DFT results

Compound & Symmetry & System & Theory & Remark & Result & expt. \\
\hline
Cs2SbOF5 & I4mm & K substituting for Cs, 1 in 8 & OFR2 & doubtful: it includes the strain energy of another functional's geometry & substitution energy 0.31 eV & - \\
MgS (magnesium sulfide) & Pmmn, #59 & Bi-on-Mg substitution (site 2 of 2), substituted fraction x = 1/24 & TASK & doubtful: the result may have an error that comes from the set-up or the analysis & largest spin moment on one atom 0.404 μB & - \\
RhAl2 & P-62m & (10-10) surface, 12.3 Å film & HSE06 & - & work function 4.65 eV & - \\
Hf5CN4 & C2/m, #12 & - & r2SCAN+SOC & doubtful: it includes the strain energy of another functional's geometry & formation energy -1.77 eV/atom & - \\
Rh8ZrSb2 & Immm, #71 & (001) surface plane, film 12.1 angstroms in thickness & HSEsol & - & calculated band gap 0.00 eV & - \\
stannite SnHgCu2Te4 & - & Mo-on-Sn substitution, substituted fraction x = 1/4 & r2SCAN+rVV10 & doubtful & substitution energy 1.63 eV & - \\
Pd2Te3 & R-3m, #166 & (11-20) surface plane, film 8.2 angstroms in thickness & r2SCAN & - & density of states within about 0.2 eV of the Fermi level 0.470 states/eV per atom & - \\
AlMn4Hf & F-43m, #216 & neutral vacant Mn site, 24-atom supercell, elemental reference states & PET-OMat-S (machine-learned potential) & - & formation energy 1.85 eV & - \\
Sn2HfSiO8 & Immm, #71 & - & HSE06 & - & calculated widest gap near the Fermi level 4.020 eV; calculated gap between filled and empty levels 4.020 eV & - \\
Ni2ZrMg & - & (010)-oriented slab, about 10 Å thick, orientation given in the ordered crystal's axes, with zinc in place of the outermost magnesium & r2SCAN & - & density of states within about 0.2 eV of the Fermi level 0.739 states/eV per atom & - \\
Sr2La2O5 & Cmce & (001) surface, 13.6 Å film & MACE-MPA-0 (machine-learned potential) & - & surface energy 1.18 J/m2 & - \\
ZrAu3 & Pmmn & - & TASK & - & density of states within about 0.4 eV of the Fermi level 0.417 states/eV per atom & - \\
Zn3Hg3S4Se2 & Pmm2, #25 & Cu-on-Zn substitution (site 3 of 3), substituted fraction x = 1/6 & HSE06 & - & calculated widest gap near the Fermi level 0.900 eV; calculated gap between filled and empty levels 0.000 eV & - \\
cubic perovskite SrFeO3 & Pm-3m & K substituting for Sr, 1 in 8 & PBEsol & - & density of states within about 0.4 eV of the Fermi level 0.255 states/eV per atom; spin polarisation near the Fermi level -26.27 %; largest spin moment on one atom 2.486 μB & - \\
SnHgSe & P3m1, #156 & (11-20) surface plane, film 10.3 angstroms in thickness & LDA & - & calculated smallest direct gap 1.015 eV & - \\
In2Ag9Sr3 & C2/m, #12 & Al-on-In substitution, substituted fraction x = 1/4 & LDA & - & density of states within about 0.4 eV of the Fermi level 0.426 states/eV per atom & - \\
Mg5Zn7Ge6O24 & P1 & - & r2SCAN+D3(BJ)-ATM & - & calculated band gap 3.29 eV & - \\
CuNi4Ti & F-43m, #216 & Hf-on-Ti substitution, substituted fraction x = 1/4 & PBEsol & - & substitution energy -0.65 eV & - \\
ZrHfI3BrCl2 & P1, #1 & - & rev-vdW-DF2 & - & volume 33.1 Å³/atom & - \\
RhAu4 & I4/m & (100) surface, 9.5 Å film & HSE06 & - & calculated band gap 0.00 eV & - \\
Sb2Te3 & Fdd2 & Cd substituting for Sb, 1 in 12 & HSE06 & doubtful: it includes the strain energy of another functional's geometry & substitution energy -0.43 eV & - \\
Ag2Au6Mn & C2/m, #12 & (001) surface plane, film 16.4 angstroms in thickness & PBEsol & - & surface energy 1.28 J/m2 & - \\
ordered InAs0.4Sb0.6 & Imm2, #44 & (010) surface plane, film 11.2 angstroms in thickness & PBEsol & - & ionization potential 4.69 eV & - \\
SnAg2BeS4 & I-42m, #121 & - & HISS & - & electron effective mass 0.25 m_e & - \\
Hf2CBi & P63/mmc, #194 & (11-20) surface plane, film 8.5 angstroms in thickness & r2SCAN+SOC & doubtful: it includes the strain energy of another functional's geometry & surface energy 1.57 J/m2 & - \\
Al7AgLa2 & P4mm, #99 & neutral vacant Al site (site 4 of 5), 40-atom supercell, elemental reference states & rev-vdW-DF2 & doubtful: it includes the strain energy of another functional's geometry & formation energy 1.06 eV & - \\
FeLa2Ge4 & Amm2, #38 & (110) surface plane, film 7.6 angstroms in thickness & MACE-MPA-0 (machine-learned potential) & - & surface energy 1.02 J/m2 & - \\
BiNbO4 (bismuth niobate) & P-1, #2 & Sc-on-Nb substitution (site 1 of 2), substituted fraction x = 1/4 & optB88-vdW & - & calculated widest gap near the Fermi level 1.607 eV; calculated gap between filled and empty levels 0.770 eV & BiNbO4 (P-1): optical gap = 3.36 eV (at an unstated temperature, by diffuse reflectance, on a polycrystal) \\
Ni3Nb & - & (0001)-oriented slab, film thickness ~13 Å & HSE06 & - & work function 4.96 eV & - \\
Sc2MoO6 & P42/mnm & neutral Mo vacancy, 36-atom cell & DD-r2SCANH & - & calculated widest gap near the Fermi level 2.875 eV; calculated gap between filled and empty levels 2.875 eV; net spin moment of the cell 2 μB; largest spin moment on one atom 0.843 μB & - \\
BiCaKI6 & P312, #149 & - & r2SCAN+D3(BJ)+SOC & - & hole mass (harmonic mean over directions) 4.025 m_e & - \\
W2Se3Te & Pm & sheet, 1 layer & HSE12s & - & calculated band gap 0.31 eV & - \\